DFT results

crystal & symmetry & case & method & remark & result & expt. \\
\hline
ordered HgS$_{0.75}$Se$_{0.25}$ & Amm2, no. 38 & - & PBE & - & E$_f$ -0.14 eV per atom & - \\
PbSe & - & two-dimensional crystal, bilayer, 180° twist, Pb above a hollow site & LDA & - & computed direct band gap 0.621 eV & - \\
GaS & - & two-dimensional crystal, 2L, parallel orientation, S eclipsing S & PBE+D3 & - & computed direct band gap 2.277 eV & - \\
MoSSe & - & two-dimensional crystal, bilayer, parallel stacking, Se above a hollow site & PBE+D3(BJ) & doubtful & ionisation energy 5.75 eV & - \\
ordered Si$_{0.5}$Ge$_{0.5}$ & I-4m2, no. 119 & superlattice with 3/3 periodicity & HSE06 & - & computed bandgap energy 1.10 eV & Si0.5Ge0.5 (alloy, amorphous): optical gap = 1.43 eV (film, hydrogenated a-Si,Ge:H, about 50 at.% Ge, magnetron sputtered, Tauc plot) \\
ordered Hf$_{0.5}$Ti$_{0.5}$SiC$_2$ & P3m1, no. 156 & superlattice with 1/1 periodicity & PBEsol & - & E$_f$ -0.02 eV per atom & - \\
CrSiMo$_2$N$_4$ & P-6m2, no. 187 & superlattice with 1/1 periodicity & SevenNet-0 (machine-learned potential) & - & E$_f$ -0.33 eV per atom & - \\
ordered Sn$_{0.5}$Ge$_{0.5}$Se$_{0.5}$S$_{0.5}$ & Pm, no. 6 & - & LDA & - & conduction-band effective mass 0.31 m0 & - \\
Ta$_6$BSi$_2$ & P-62m, no. 189 & - & PBE & - & calculated density 13.65 g cm⁻³; average nearest-neighbor distance ⟨d$_{NN}$⟩ 2.556 angstrom; a-axis length 6.938 angstrom; lattice constant c 3.362 angstrom; mean nearest-neighbour (NN) distance of tantalum for a coordination number of 2 2.551 angstrom & - \\
MoS$_2$ & - & two-dimensional crystal, 180°-twisted bilayer, S-on-Mo stacking & optB88-vdW & - & ionisation energy 5.68 eV & - \\
NiAuMgZn & P4/mmm, no. 123 & superlattice with 2/2 periodicity & PBE & - & E$_f$ -0.28 eV per atom & - \\
GeBrI & - & two-dimensional crystal, bilayer, 0° twist, I atop Ge & HSE06 & doubtful & ionisation energy 6.93 eV & - \\
CoPt & P4/nmm, no. 129 & superlattice with 4/4 periodicity & PBE & - & magnetization M 1.00 μB per atom & CoPt (CuAu type, P4/mmm): saturation moment per atom = 1 μB (0 K, ordered state) \\
FeB-type HfSi & - & - & CHGNet 0.3.0 (machine-learned potential) & - & atomic volume 17.2 A^3/atom & volume = 16.97 Å³/atom (diffraction) \\
LaSiGe & I-4m2, no. 119 & superlattice with 1/1 periodicity & r2SCAN & - & atomic volume 23.0 A^3/atom & - \\
SbAsSSeI$_2$ & P2$_1$, no. 4 & superlattice with 2/2 periodicity & PBE+D3(BJ) & - & calculated density 5.424 g cm⁻³; average nearest-neighbor distance ⟨d$_{NN}$⟩ 2.639 angstrom; a-axis length 7.968 angstrom; unit-cell edge length b 10.20 angstrom; lattice constant c 8.461 angstrom; conventional unit-cell parameter β 90.86 deg & - \\
TaW$_2$ & Fmmm, no. 69 & - & PW91 & doubtful: it includes the strain energy of another functional's geometry & E$_f$ -0.06 eV per atom & - \\
ordered Mg$_{0.25}$Cd$_{0.25}$Hg$_{0.5}$Te & Pm, no. 6 & superlattice with 1/1 periodicity & PBE & - & E$_f$ -0.43 eV per atom & - \\
ordered Mg$_{0.5}$Zn$_{0.25}$Cd$_{0.25}$Te & P-4m2, no. 115 & superlattice with 3/3 periodicity & HSE06@PBE & - & computed bandgap energy 2.30 eV & - \\
PbI2 & - & sheet & HSEsol & - & ionisation energy 6.99 eV & - \\
PbBr$_2$ & - & two-dimensional crystal & PBEsol & - & computed bandgap energy 2.76 eV & - \\
In$_3$Ga$_3$P$_5$As & Cm, no. 8 & superlattice with 1/1 periodicity & MACE-MPA-0+D3(BJ) (machine-learned potential) & - & speed of sound (shear waves, polycrystal) 2.711 km s⁻¹; Debye characteristic temperature from elastic data 314.7 K & - \\
ordered ZnTe$_{0.25}$Se$_{0.25}$S$_{0.5}$ & Cm, no. 8 & superlattice with 1/1 periodicity & GLLB-SC & - & directionally averaged hole effective mass (harmonic mean) 0.357 m0 & - \\
BaSrTi2O6 & P4/mmm & 1 + 1 superlattice & B3LYP & - & computed bandgap energy 3.55 eV & Ba0.5Sr0.5TiO3 (alloy, Pm-3m): optical gap = 3.2 eV (film, spin-coated at 8000 rpm on Si, annealed at 850 C, Tauc plot from reflectance) \\
FePdNi$_2$ & P4/mmm, no. 123 & - & PBEsol & - & E$_f$ -0.05 eV per atom & - \\
Bi$_2$S$_3$ & - & two-dimensional crystal, bilayer, 0° twist, S over deeper-lying S & PBE+D3(BJ) & - & bilayer binding energy 0.345 J/m² & - \\
ScInB$_2$O$_6$ & R32, no. 155 & superlattice with 2/2 periodicity & MACE-MPA-0 (machine-learned potential) & - & bulk modulus B$_0$ 150 GPa & - \\
TaSe$_2$ & - & two-dimensional crystal & LDA (VWN) & - & D(E) averaged from about 0.2 eV below to about 0.2 eV above E$_F$ 0.818 states/eV per atom & - \\
NbWS2Te2 & R3m & 1 + 1 superlattice & r2SCAN+rVV10 & doubtful: it includes the strain energy of another functional's geometry & E$_f$ -0.65 eV per atom & - \\
Al$_3$Ga$_3$Sb$_2$As$_4$ & Pc, no. 7 & superlattice with 2/2 periodicity & PET-OMAD-S (machine-learned potential) & - & bulk modulus B$_0$ 58 GPa & - \\
Pt$_2$NiPdGe$_4$ & Pm, no. 6 & superlattice with 2/2 periodicity & PBE & - & E$_f$ -0.42 eV per atom & - \\
ordered Al$_{0.5}$Ga$_{0.5}$Sb$_{0.25}$As$_{0.75}$ & R3m, no. 160 & - & SevenNet-0+D3(BJ) (machine-learned potential) & - & Debye characteristic temperature from elastic data 255.4 K & - \\